LDA gives β-Zr2N2S (under uniaxial strain of +3% in the [1-100] direction, other dimensions fixed) a static dielectric constant of 22.8.
LAK predicts that β-AlLiH4 (+2% strain applied along the [001] axis) has an atomic volume of 9.5 Å³/atom. In the lab, unstrained AlLiH4 (P21/c) shows a volume of 11.47 Å³/atom (diffraction).